Computed values

When orthorhombic Al1 Ga3 Sb4 in Pmm2, #25 is calculated with DFT (LDA), the unit-cell edge length a is 4.304 Å, the lattice parameter b is 8.609 Å and the lattice parameter c is 6.056 Å. We ran PBE+rVV10L on the (110) surface of Au in Im-3m (4.6 Å film) and found that its N(E) within ~0.2 eV of E_F is 0.330 states/eV per atom. We ran DFT-HSE06 on the (111) facet of cubic C (carbon) in Fd-3m, #227 (4.1 Å layer with hydrogen surface passivation) and found that its computed minimum direct energy gap is 3.854 eV. In experiments on bulk C (diamond, Fd-3m), the smallest direct gap is 7.4 eV (single crystal, 300 K, type IIa, optical). When tetragonal strontium magnesium tungstate is calculated with DFT-r2SCAN, the unit-cell edge length a is 5.578 Å, the lattice parameter c is 7.977 Å, the mass density is 6.415 g/cm³, the nearest-neighbor distance averaged over all atoms is 2.078 Å and the separation of the closest pair of atoms is 1.924 Å. As measured, it has a = 5.588 Å (tetragonal perovskite, 298 K). When monoclinic Al1 Ga2 In1 O6 in Cm, #8 is calculated with SevenNet-l3i5 (machine-learned potential), the transverse sound velocity v_t of the polycrystalline aggregate is 3.353 km/s and the θ_D^el is 494.0 K. We ran PW91 on the (001) facet of monoclinic Ge1 N2 O1 Si1 in P2_1, #4 (9.6 Å thick film) (remark: doubtful: it includes the strain energy of another functional's geometry) and found that its surface energy is 1.51 J/m2. When orthorhombic Nb1 Ru6 Ta1 Ti4 in Amm2, #38 is calculated with DFT-PBEsol, the average distance from Nb to its 8 nearest neighbors is 2.685 Å. When a thin (111)-oriented layer of Cd1 Mg3 (thickness ≈ 8 Å, Hg substituted for the outermost Cd) is calculated with DFT (LDA), the nearest-neighbor distance averaged over all atoms is 3.020 Å and the height difference Δz between the highest and lowest atoms is 5.211 Å. When a 2D sheet of hexagonal BN (boron nitride) in P-6m2, #187 (N = 4 layers) is calculated with DFT-PBEsol, the electron effective mass is 0.53 m_0. When N substituting for O in CuBiOTe in P4/nmm (25% N) is calculated with DFT-r2SCAN, the N(E) within ~0.4 eV of E_F is 0.216 states/eV per atom. When a neutral Ti-on-Ba antisite in tetragonal BaTiO3 in P4mm (40-atom cell) is calculated with DFT-PBEsol (remark: doubtful: the moment doesn't fit the electron count, so bands are partly filled on this k-mesh), the net spin magnetization integrated over the cell is 1.042 μ_B and the largest atomic spin magnetic moment is 0.778 μ_B. We ran DFT-r2SCAN on a neutral missing lithium atom (v_Li) in cubic Ga2 Li1 Pd1 in Fm-3m, #225 (supercell size: 32 atoms) and found that its N(E) within ~0.4 eV of E_F is 0.233 states/eV per atom. We ran GFN1-xTB (tight binding) on trigonal C12 Ge1 Pb2 Si9 in P3m1, #156 and found that its G_Hill is 116.7 GPa, its Hill-averaged Young's modulus is 289.5 GPa, its frequency of the highest optical mode at Γ in the computed cell is 734.4 1/cm, its excess enthalpy over a mechanical mixture of P-43m PbSi3C4 and P-43m GeSi3C4 is -7.210 meV per atom, its ν_H is 0.240 and its polycrystalline longitudinal sound velocity is 8.219 km/s. When a thin (010)-oriented layer of Ba2 Ge1 Si1 (ca. 8 Å thick, in the ordered crystal's own setting, outermost Si sites occupied by Pb) is calculated with DFT-PBEsol, the workfunction is 3.15 eV. We ran SevenNet-0 (machine-learned potential) on monoclinic Ir1 Ni2 Pt4 Ru1 Si8 in Cm, #8 and found that its frequency of the highest optical mode at Γ in the computed cell is 346.2 1/cm and its excess enthalpy over a mechanical mixture of Pm Pt2IrNiSi4 and Pm Pt2RuNiSi4 is -1.252 meV per atom. When indium substituting for silicon (In_Si) (site 4 of 5) in trigonal Si5 Sn1 in P-3m1, #164 (1 out of 30) is calculated with DFT (LDA), the substitution energy E_sub is 0.83 eV. We ran r²SCAN+D3(BJ) on aluminum substituting for tin (Al_Sn) in tetragonal SnF4 (tin tetrafluoride) in I4/mmm, #139 (1 out of 5) and found that its net spin magnetization integrated over the cell is 1 μ_B and its largest atomic spin magnetic moment is 0.258 μ_B. When antimony substituting for arsenic (Sb_As) (5-fold site) in orthorhombic As2 Ir2 La1 in Cmme, #67 (1 out of 12) is calculated with DFT-PBE, the unit-cell edge length a is 6.101 Å, the lattice parameter b is 6.378 Å, the lattice parameter c is 9.955 Å, the average bond length at the dopant site (5 nearest neighbors) is 2.711 Å and the relative variation of the volume per atom is 1.993 %. We ran PET-OMat-S (machine-learned potential) on rhombohedral Cd1 Mg1 S5 Zn3 in R3m, #160 and found that its volume is 21.9 A^3/atom. When hafnium substituting for titanium (Hf_Ti) (site 2 of 2) in orthorhombic Co1 Ni1 Si2 Ti2 in Pmn2_1, #31 (25% Hf doping) is calculated with DFT-PBE, the unit-cell edge length a is 3.703 Å, the lattice parameter b is 6.222 Å, the lattice parameter c is 7.029 Å, the average bond length at the dopant site (11 nearest neighbors) is 2.777 Å and the relative variation of the volume per atom is 2.900 %. We ran DFT-PBEsol on the (001) facet of monoclinic Mo1 Ta6 in C2/m, #12 (7.2 Å thick film) and found that its nearest-neighbor distance averaged over all atoms is 2.710 Å, its distance between the top and bottom atomic planes of the slab is 5.855 Å and its separation of the closest pair of atoms is 2.671 Å. We ran DFT-PBE on Bi substituting for S (next to 3 Rh) in a sheet of SbRhS4 (12.5% Bi) and found that its computed maximum bandgap in the neighbourhood of the Fermi energy is 0.288 eV and its computed ε(lowest unoccupied) − ε(highest occupied) is 0.000 eV. When oxygen substituting for nitrogen (O_N) (site 3 of 4) in monoclinic Ge1 N4 Si2 in P2_1/m, #11 (1 out of 16) is calculated with DFT-PBE, the net spin magnetization integrated over the cell is 1 μ_B and the largest atomic spin magnetic moment is 0.744 μ_B. We ran DFT-r2SCAN on bismuth substituting for germanium (Bi_Ge) in cristobalite-type germanium oxide in P4_12_12, #92 (1 out of 8) (remark: doubtful: it includes the strain energy of another functional's geometry) and found that its substitution energy E_sub is 3.46 eV. We ran DFT-PBEsol on a neutral hydrogen interstitial (H_i) in monoclinic Pb2 Se3 Sn1 in P2/m, #10 (relative to the pure elements, supercell of 24 atoms) (remark: doubtful) and found that its E_form is 1.05 eV. We ran MACE-MPA-0 (machine-learned potential) on AgAuIn2O4 in P-6m2 and found that its G_Hill is 33.65 GPa, its Hill-averaged Young's modulus is 90.98 GPa, its elastic tensor component C11 is 139.0 GPa, its elastic tensor component C12 is 59.81 GPa, its elastic tensor component C13 is 76.78 GPa and its elastic tensor component C33 is 264.1 GPa. When a neutral missing germanium atom (v_Ge) (6-fold site) in cubic Ge5 N8 Sn1 in F-43m, #216 (supercell size: 28 atoms) is calculated with DFT-PBE (remark: doubtful), the computed maximum bandgap in the neighbourhood of the Fermi energy is 0.239 eV. We ran DFT-PBE on the (101) facet of tetragonal CuO (copper(II) oxide) in P4_2/mmc, #131 (7.7 Å thick film) and found that its N(E) within ~0.2 eV of E_F is 0.712 states/eV per atom. When a 2D sheet of orthorhombic germanium monoselenide (N = 2 layers) is calculated with r²SCAN+rVV10, the ionization potential is 4.91 eV. In the lab, GeSe (orthorhombic (GeS-type, Pnma)) shows an ionisation energy of 5.47 eV (photoemission). We ran PBE+D3(BJ) on bromine substituting for selenium (Br_Se) in monoclinic Hf1 Se2 Te2 Ti1 in P2/m, #10 (1 out of 8) and found that its N(E) within ~0.4 eV of E_F is 0.357 states/eV per atom. When tetragonal K2PdBr4 (potassium tetrabromopalladate) in P4/mmm, #123 is calculated with HSE03, the computed ε(lowest unoccupied) − ε(highest occupied) is 2.350 eV. When the (001) facet of orthorhombic Al2 Cu1 Mg1 in Cmcm, #63 (3.5 Å thick film) is calculated with DFT-PBE, the N(E) within ~0.2 eV of E_F is 0.787 states/eV per atom.